First-principles data

Task: estimate the DFT-LDA result for the rubidium lanthanum fluoride RbLaF₄ (space group R3̄m) (-0.8% biaxial strain in the (0001) plane).
Answer: mean atomic volume 18 Å3/atom
Experimentally, unstrained RbLaF4 (Pnma) has a volume of 16.84 Å³/atom (295 K, diffraction).

Q: What does DFT-LDA give for CuCoSbP (space group P3m1) (+2% biaxial strain in the (11-20) plane, other dimensions held)?
A: The DOS within ~0.2 eV of EF is 0.531 states/eV per atom, the average electron speed at the Fermi level is 5.012 10⁵ m/s, the E_strain is 9.884 meV atom⁻¹ and the mean in-plane normal stress in the tension-positive convention is 5.000 GPa.